According to HSE06, InGeCrF6 [P3, no. 143] ([11-20] axis strained uniaxially by -1.5%) has a maximum local spin moment of 2.576 μ_B.

According to PBEsol, Rb2KAu3Bi2 [R-3m, no. 166] (under 1 GPa) has a lowest zone-centre optic mode frequency (negative when imaginary) of 27.30 cm-1.

At the r2SCAN level, Sc3Sb2 [R-3m, no. 166] shows a V/N of 26 A^3/atom.

According to r2SCAN, AcAgOSe [P4/nmm, no. 129] (+1% biaxial strain parallel to (110)) has a lowest zone-centre optic mode frequency (negative when imaginary) of 38.03 cm-1, an average ε_∞ of 6.317 and a direction-averaged n(0) of 2.514.

According to PBEsol, TiTa2VC3 [R3m] (remark: doubtful: the cell is unstable against strain in DFT) has an elastic constant C11 of 441.8 GPa, an elastic constant C12 of 156.1 GPa, an elastic constant C13 of 151.7 GPa, an elastic constant C33 of 389.7 GPa and an elastic constant C44 of -100.8 GPa.

Measurements on unstrained CaAg2 (Imma) find a volume of 23.05 Å³/atom (diffraction). According to LDA, CaAg2 [Imma] (+1.5% biaxial strain in the (010) plane) has a V/N of 22 A^3/atom.

According to r2SCAN, Cu3AsTe4 [I-42m, no. 121] has a unit cell dimension a of 5.983 angstrom, a c of 11.85 angstrom, a mass per unit volume of 6.077 g/cm^3 and a ⟨d_NN⟩ of 2.561 angstrom.

According to SG4, K2ScRuO6 [Fm-3m] has a DOS near E_F (about ±0.2 eV) of 0.361 states/eV per atom.

According to LDA, Sc2AsSe [C2/m, no. 12] has a V/N of 19 A^3/atom.

According to GW (G0W0 from HSE06), YHBrI [P63mc] (at 1 GPa) has a calculated smallest valence-to-conduction band gap at the same k-point of 5.180 eV.

At the PET-OMat-S (machine-learned potential) level, In2BiTe [R-3m, no. 166] shows a heat of formation of -0.1 eV per atom.

According to MACE-MPA-0 (machine-learned potential), InRh2NiC [P4/mmm] has a lowest zone-centre optic mode frequency (negative when imaginary) of 69.88 cm-1.